{"formula": "Co5Ni3Pt2", "sg": "Amm2", "case": "+6.75% shear strain between [010] and [001]", "xc": "PBEsol", "density of states within about 0.2 eV of the Fermi level [states/eV per atom]": 1.031, "spin polarisation near the Fermi level [%]": -67.75, "largest spin moment on one atom [μB]": 1.815, "energy relative to the unstrained cell [meV/atom]": 18.00, "shear stress [GPa]": 7.323}
{"formula": "Co3Ni intermetallic", "sg": "Pmmn", "xc": "LDA", "net magnetic moment [μB per atom]": 1.33}
{"formula": "tin tungsten oxide SnWO5", "sg": "C2", "case": "uniaxial strain ε = +1% along [010]", "xc": "M06-2X", "calculated band gap [eV]": 7.04}
{"formula": "niobium phosphide NbP", "sg": "I41md", "experiment": "C44 = 109 GPa (tetragonal non-centrosymmetric, single crystal, 77 K, ultrasound pulse-echo)", "xc": "SevenNet-l3i5 (machine-learned potential)", "elastic constant C44 [GPa]": 100.1, "Poisson's ratio (Hill average)": 0.278, "longitudinal speed of sound in a polycrystal [km/s]": 7.162, "transverse speed of sound in a polycrystal [km/s]": 3.970, "elastic Debye temperature [K]": 521.2}
{"formula": "silver silicide Ag5Si", "sg": "Amm2", "case": "uniaxially strained by +3% along [100], zero transverse strain", "xc": "SOGGA", "calculated band gap [eV]": 0.00}
{"formula": "thallium sulfide Tl2S5", "sg": "C2/m", "experiment": "Tl2S5 (P212121): volume = 25.97 Å³/atom (diffraction)", "xc": "r²SCAN", "volume [Å³ per atom]": 24.7}
{"formula": "FeNi9Pd2 intermetallic", "sg": "P4/mmm", "xc": "r2SCAN+rVV10", "density of states within about 0.4 eV of the Fermi level [states/eV per atom]": 0.937, "spin polarisation near the Fermi level [%]": -69.82, "largest spin moment on one atom [μB]": 3.134}
{"formula": "Cr2B", "sg": "I4/mcm", "experiment": "volume = 9.67 Å³/atom (diffraction)", "xc": "WC", "volume [Å³ per atom]": 9.2}
{"formula": "Ta2V2Cr7WMo4", "sg": "I-42m", "xc": "SCAN", "density of states within about 0.4 eV of the Fermi level [states/eV per atom]": 0.596}
{"formula": "Fe9Co2Ni intermetallic", "sg": "P4/mmm", "xc": "r²SCAN", "formation energy [eV per atom]": -0.11}
{"formula": "ThBi intermetallic", "sg": "R-3m", "case": "uniaxial strain ε = -2% along [0001]", "xc": "PBEsol", "density of states within about 0.2 eV of the Fermi level [states/eV per atom]": 1.162, "mean Fermi velocity [10⁵ m/s]": 4.971, "uniaxial stress, positive in tension [GPa]": -1.306}
{"formula": "Sc2H2FBr3", "sg": "P3m1", "xc": "BEEF-vdW", "volume [Å³ per atom]": 18.4}
{"formula": "Ti2RuNiBi2", "sg": "I-42d", "case": "on the lattice of Zr2RuNiBi2", "xc": "HSE06", "calculated smallest direct gap [eV]": 0.827, "shear modulus (Hill average) [GPa]": 40.35, "Young's modulus (Hill average) [GPa]": 104.8, "elastic constant C11 [GPa]": 151.8, "elastic constant C12 [GPa]": 52.68, "elastic constant C13 [GPa]": 54.57}
{"formula": "CuBC4N4", "sg": "P-43m", "case": "-1% (110) biaxial strain", "xc": "LDA", "calculated band gap [eV]": 3.27}
{"formula": "Rb2TiH5", "sg": "P4/mmm", "xc": "SevenNet-l3i5 (machine-learned potential)", "formation energy [eV per atom]": -0.22}
{"formula": "Ta2Si2CGe3", "sg": "Cmm2", "xc": "r²SCAN", "calculated band gap [eV]": 0.00}
{"formula": "copper vanadium oxide CuV2O6", "sg": "P-1", "case": "uniaxial strain ε = -1% along [001]", "xc": "HSE06", "remark": "doubtful", "hole mass (harmonic mean over directions) [m_e]": 2.761}
{"formula": "Re5Al intermetallic", "sg": "Cmmm", "xc": "PBEsol", "density of states within about 0.2 eV of the Fermi level [states/eV per atom]": 0.960, "shear modulus (Hill average) [GPa]": 66.20, "Young's modulus (Hill average) [GPa]": 185.8, "Poisson's ratio (Hill average)": 0.403, "longitudinal speed of sound in a polycrystal [km/s]": 4.729, "transverse speed of sound in a polycrystal [km/s]": 1.904}
{"formula": "Zr2Co2Ni intermetallic", "sg": "Immm", "case": "-1.6% (001) biaxial strain", "xc": "TM", "density of states within about 0.2 eV of the Fermi level [states/eV per atom]": 1.124}
{"formula": "Mg2Ir2Ga3 intermetallic", "sg": "C2/m", "case": "+2.4% biaxial (001) strain at constant perpendicular cell length", "xc": "PBEsol", "density of states within about 0.2 eV of the Fermi level [states/eV per atom]": 0.400, "mean in-plane stress, positive in tension [GPa]": 4.610}
{"formula": "Co2Pt3Ni2 intermetallic", "sg": "I4mm", "case": "uniaxial strain ε = +2.4% along [110]", "xc": "PBEsol", "calculated band gap [eV]": 0.00}
{"formula": "barium aluminum titanium oxide BaAl2TiO6", "sg": "P4/mmm", "xc": "r²SCAN", "density [g/cm³]": 5.420, "mean distance to the nearest neighbour [Å]": 1.981, "lattice constant a [Å]": 3.727, "lattice constant c [Å]": 7.392, "mean distance from the Ti site to its 12 nearest neighbours [Å]": 2.495}
{"formula": "aluminum molybdenum oxide Al6MoO12", "sg": "R-3", "xc": "PBEsol", "remark": "doubtful", "mean electron effective mass [electron masses]": 6.16}
{"formula": "Hf3As4", "sg": "C2/m", "xc": "PBEsol", "density of states within about 0.2 eV of the Fermi level [states/eV per atom]": 0.234}